{"formula": "rutile GeO2", "case": "(001) plane strained biaxially by -0.5%", "xc": "PBE0", "calculated direct gap Eg,dir [eV]": 4.394, "observed": "unstrained GeO2 (rutile, P42/mnm): band gap 4.6 eV"}
{"formula": "body-centered cubic Na", "xc": "rVV10", "atomic volume [Å³/atom]": 34.7, "observed": "volume 37.98 Å³/atom (78 K, diffraction)"}
{"formula": "InAlP2", "sg": "P-4m2", "xc": "r2SCAN meta-GGA", "atomic volume [Å³/atom]": 23.0}
{"formula": "Pd2CuIn", "sg": "P-6m2", "xc": "PET-OMAD-S (machine-learned potential)", "c44 [GPa]": 50.79, "Poisson's ratio (Hill)": 0.390, "longitudinal sound speed in the polycrystalline material [km s⁻¹]": 4.071, "transverse sound velocity vt of the polycrystalline aggregate [km s⁻¹]": 1.729, "θD from the mean sound velocity [K]": 232.8}